Simulation summary

Within r2SCANh, Cd3ZnSTe3 [R3m] is found to have an energy at which optical absorption first reaches 10 per micrometre of 3.016 eV, a reflectivity R(λ = 589 nm) of 22.26 %, a n at 589 nm of 2.777, an extinction coefficient k at 589 nm of 0.153, a n at 193 nm of 1.817 and an extinction coefficient k at 193 nm of 1.974.

alpha-dimagnesium tricarbide (at 3 GPa) was studied in r2SCAN+rVV10, where its energy at which optical absorption first reaches 10 per micrometre equals 3.296 eV, its reflectivity R(λ = 589 nm) equals 20.75 %, its n at 589 nm equals 2.674, its extinction coefficient k at 589 nm equals 0.000, its n at 193 nm equals 1.202 and its extinction coefficient k at 193 nm equals 0.942.

Al3GaNPAs2 [Cm] was studied in MGGAC, where its energy at which optical absorption first reaches 10 per micrometre equals 3.275 eV, its reflectivity R(λ = 589 nm) equals 23.76 %, its n at 589 nm equals 2.901, its extinction coefficient k at 589 nm equals 0.050, its n at 193 nm equals 2.242 and its extinction coefficient k at 193 nm equals 2.523.

Within v2-sregTM, Nb2MoO8 [Cmm2] is found to have an energy at which optical absorption first reaches 10 per micrometre of 2.723 eV, a reflectivity R(λ = 589 nm) of 22.70 %, a n at 589 nm of 2.820, an extinction coefficient k at 589 nm of 0.004, a n at 193 nm of 1.490 and an extinction coefficient k at 193 nm of 0.979.

Within GW (G0W0@r2SCAN), YMoN3 [Ama2] is found to have an energy at which optical absorption first reaches 10 per micrometre of 2.930 eV, a reflectivity R(λ = 589 nm) of 24.54 %, a n at 589 nm of 2.964, an extinction coefficient k at 589 nm of 0.000, a n at 193 nm of 2.446 and an extinction coefficient k at 193 nm of 1.731.

Experimentally, SO2 (Aea2) has a refractive index of 1.48 (film, at 670 nm, 85 K, two-angle laser interferometry). sulfur(IV) oxide [Aea2] (uniaxial [100] strain of +1.6%) was studied in HSE06+D3, where its energy at which optical absorption first reaches 10 per micrometre equals 5.348 eV, its reflectivity R(λ = 589 nm) equals 4.751 %, its n at 589 nm equals 1.558, its extinction coefficient k at 589 nm equals 0.000, its n at 193 nm equals 2.174 and its extinction coefficient k at 193 nm equals 0.253.

Within HSE, SrPdH6 [R-3m] (in the unit cell of SrNiH6) is found to have an energy at which optical absorption first reaches 10 per micrometre of 3.316 eV, a reflectivity R(λ = 589 nm) of 17.34 %, a n at 589 nm of 2.427, an extinction coefficient k at 589 nm of 0.000, a n at 193 nm of 1.691 and an extinction coefficient k at 193 nm of 1.165.

Pb5GeO8 [P-1] was studied in HSE, where its energy at which optical absorption first reaches 10 per micrometre equals 3.539 eV, its reflectivity R(λ = 589 nm) equals 17.95 %, its n at 589 nm equals 2.470, its extinction coefficient k at 589 nm equals 0.000, its n at 193 nm equals 1.974 and its extinction coefficient k at 193 nm equals 1.457.

sodium hydroselenide [P4/nmm] (in the unit cell of NaHS) was studied in rev-vdW-DF2, where its energy at which optical absorption first reaches 10 per micrometre equals 4.255 eV, its reflectivity R(λ = 589 nm) equals 14.17 %, its n at 589 nm equals 2.208, its extinction coefficient k at 589 nm equals 0.001, its n at 193 nm equals 2.428 and its extinction coefficient k at 193 nm equals 1.877.

Within r2SCAN-L, carbon disulphide [Cmce] is found to have an energy at which optical absorption first reaches 10 per micrometre of 3.432 eV, a reflectivity R(λ = 589 nm) of 14.87 %, a n at 589 nm of 2.255, an extinction coefficient k at 589 nm of 0.000, a n at 193 nm of 1.399 and an extinction coefficient k at 193 nm of 0.061.

Within LAK, ordered Ir2Te1.25S1.75 [P1] is found to have an energy at which optical absorption first reaches 10 per micrometre of 1.229 eV, a reflectivity R(λ = 589 nm) of 49.03 %, a n at 589 nm of 4.457, an extinction coefficient k at 589 nm of 2.280, a n at 193 nm of 1.802 and an extinction coefficient k at 193 nm of 2.083.

Experiment gives unstrained ZnSiP2 (I-42d) a refractive index of 3.06 (at 900 nm, in the basal plane, 300 K). zinc silicon diphosphide [Pna21] (uniaxial [100] strain of +1.5%) was studied in HSE, where its energy at which optical absorption first reaches 10 per micrometre equals 3.426 eV, its reflectivity R(λ = 589 nm) equals 26.56 %, its n at 589 nm equals 3.127, its extinction coefficient k at 589 nm equals 0.000, its n at 193 nm equals 2.244 and its extinction coefficient k at 193 nm equals 2.678.

Within r²SCAN, ordered IrBiTe0.25S0.75 [R3] is found to have an energy at which optical absorption first reaches 10 per micrometre of 1.365 eV, a reflectivity R(λ = 589 nm) of 52.45 %, a n at 589 nm of 4.821, an extinction coefficient k at 589 nm of 2.583, a n at 193 nm of 1.648 and an extinction coefficient k at 193 nm of 2.380.

Within r2SCAN+D3(BJ), TeO2Cl2 [P4/mmm] is found to have an energy at which optical absorption first reaches 10 per micrometre of 5.528 eV, a reflectivity R(λ = 589 nm) of 10.63 %, a n at 589 nm of 1.903, an extinction coefficient k at 589 nm of 0.299, a n at 193 nm of 1.820 and an extinction coefficient k at 193 nm of 0.413.

BeMnS2 [I-42d] (at 1.5 GPa) was studied in HSE, where its energy at which optical absorption first reaches 10 per micrometre equals 4.267 eV, its reflectivity R(λ = 589 nm) equals 16.32 %, its n at 589 nm equals 2.356, its extinction coefficient k at 589 nm equals 0.000, its n at 193 nm equals 2.812 and its extinction coefficient k at 193 nm equals 0.694.

CrRuP [Pnma] (at 5 GPa) was studied in HSE, where its energy at which optical absorption first reaches 10 per micrometre equals 1.226 eV, its reflectivity R(λ = 589 nm) equals 54.41 %, its n at 589 nm equals 4.985, its extinction coefficient k at 589 nm equals 2.813, its n at 193 nm equals 1.940 and its extinction coefficient k at 193 nm equals 2.001.

ordered HfFeIrAl0.5Ga0.5 [P-4m2] was studied in LAK, where its energy at which optical absorption first reaches 10 per micrometre equals 1.371 eV, its reflectivity R(λ = 589 nm) equals 52.12 %, its n at 589 nm equals 4.857, its extinction coefficient k at 589 nm equals 2.505, its n at 193 nm equals 2.034 and its extinction coefficient k at 193 nm equals 2.528.

In the lab, N2 (solid) at ambient pressure shows a refractive index of 1.22 (4 K). Within rev-vdW-DF2, N [Immm] (at 4.5 GPa) is found to have an energy at which optical absorption first reaches 10 per micrometre of 6.872 eV, a reflectivity R(λ = 589 nm) of 5.714 %, a n at 589 nm of 1.628, an extinction coefficient k at 589 nm of 0.000, a n at 193 nm of 2.007 and an extinction coefficient k at 193 nm of 0.000.

ZnSc2SnO6 [R3] was studied in r²SCAN, where its energy at which optical absorption first reaches 10 per micrometre equals 4.774 eV, its reflectivity R(λ = 589 nm) equals 12.63 %, its n at 589 nm equals 2.103, its extinction coefficient k at 589 nm equals 0.000, its n at 193 nm equals 2.497 and its extinction coefficient k at 193 nm equals 1.209.

GeCl3 [R-3] (at 3 GPa) was studied in HSE06+D3, where its energy at which optical absorption first reaches 10 per micrometre equals 5.054 eV, its reflectivity R(λ = 589 nm) equals 8.936 %, its n at 589 nm equals 1.853, its extinction coefficient k at 589 nm equals 0.000, its n at 193 nm equals 2.401 and its extinction coefficient k at 193 nm equals 0.181.

TlSbF8 [Amm2] was studied in r²SCAN, where its energy at which optical absorption first reaches 10 per micrometre equals 4.453 eV, its reflectivity R(λ = 589 nm) equals 6.568 %, its n at 589 nm equals 1.689, its extinction coefficient k at 589 nm equals 0.003, its n at 193 nm equals 1.540 and its extinction coefficient k at 193 nm equals 0.451.

RbVBr6 [F-43m] was studied in r²SCAN, where its energy at which optical absorption first reaches 10 per micrometre equals 0.972 eV, its reflectivity R(λ = 589 nm) equals 6.817 %, its n at 589 nm equals 1.238, its extinction coefficient k at 589 nm equals 0.553, its n at 193 nm equals 1.482 and its extinction coefficient k at 193 nm equals 0.068.

Measurements on Xe (solid, Fm-3m) at ambient pressure find a refractive index of 1.485 (at 589 nm, 80 K). xenon [Im-3m] (at 1.5 GPa) was studied in GW (G0W0@HSE06), where its energy at which optical absorption first reaches 10 per micrometre equals 10.04 eV, its reflectivity R(λ = 589 nm) equals 4.861 %, its n at 589 nm equals 1.566, its extinction coefficient k at 589 nm equals 0.000, its n at 193 nm equals 1.694 and its extinction coefficient k at 193 nm equals 0.000.

Within GW (G0W0@r2SCAN), SNF [P-421c] (at 3 GPa) is found to have an energy at which optical absorption first reaches 10 per micrometre of 6.472 eV, a reflectivity R(λ = 589 nm) of 8.966 %, a n at 589 nm of 1.855, an extinction coefficient k at 589 nm of 0.000, a n at 193 nm of 2.497 and an extinction coefficient k at 193 nm of 0.139.

Ag3NbSe3Te [R3m] was studied in HSE, where its energy at which optical absorption first reaches 10 per micrometre equals 2.758 eV, its reflectivity R(λ = 589 nm) equals 20.72 %, its n at 589 nm equals 2.671, its extinction coefficient k at 589 nm equals 0.000, its n at 193 nm equals 1.663 and its extinction coefficient k at 193 nm equals 1.025.

Within WC, ScBiO4 [Cmmm] (under biaxial strain of +1% in the (010) plane) is found to have an energy at which optical absorption first reaches 10 per micrometre of 2.304 eV, a reflectivity R(λ = 589 nm) of 20.56 %, a n at 589 nm of 2.583, an extinction coefficient k at 589 nm of 0.410, a n at 193 nm of 2.168 and an extinction coefficient k at 193 nm of 1.435.

ordered MgSn0.5Si0.5As2 [I-4] was studied in GGA-PBEsol, where its energy at which optical absorption first reaches 10 per micrometre equals 1.801 eV, its reflectivity R(λ = 589 nm) equals 43.14 %, its n at 589 nm equals 4.330, its extinction coefficient k at 589 nm equals 1.432, its n at 193 nm equals 1.211 and its extinction coefficient k at 193 nm equals 2.432.

Within r²SCAN, Na3CrH6 [C2/m] (under biaxial strain of -1% in the (001) plane) is found to have an energy at which optical absorption first reaches 10 per micrometre of 4.277 eV, a reflectivity R(λ = 589 nm) of 9.777 %, a n at 589 nm of 1.910, an extinction coefficient k at 589 nm of 0.000, a n at 193 nm of 1.663 and an extinction coefficient k at 193 nm of 0.965.

Within r²SCAN, ordered Cd0.5Hg0.5Se0.75S0.25 [Pm] is found to have an energy at which optical absorption first reaches 10 per micrometre of 1.876 eV, a reflectivity R(λ = 589 nm) of 25.55 %, a n at 589 nm of 2.892, an extinction coefficient k at 589 nm of 0.625, a n at 193 nm of 1.775 and an extinction coefficient k at 193 nm of 1.491.

cadmium hexafluorozirconate [Cmme] was studied in GGA-PBEsol (remark: doubtful: two programs disagree under PBEsol), where its energy at which optical absorption first reaches 10 per micrometre equals 5.885 eV and its extinction coefficient k at 193 nm equals 0.267.

Within HSE, SrGeP2O8 [C2/m] (under biaxial strain of -2.4% in the (001) plane) is found to have an energy at which optical absorption first reaches 10 per micrometre of 8.003 eV, a reflectivity R(λ = 589 nm) of 5.940 %, a n at 589 nm of 1.645, an extinction coefficient k at 589 nm of 0.000, a n at 193 nm of 1.791 and an extinction coefficient k at 193 nm of 0.000.

Sr4Ga6O12S [I-43m] was studied in mBJ, where its energy at which optical absorption first reaches 10 per micrometre equals 6.452 eV, its reflectivity R(λ = 589 nm) equals 5.000 %, its n at 589 nm equals 1.576, its extinction coefficient k at 589 nm equals 0.000, its n at 193 nm equals 1.922 and its extinction coefficient k at 193 nm equals 0.144.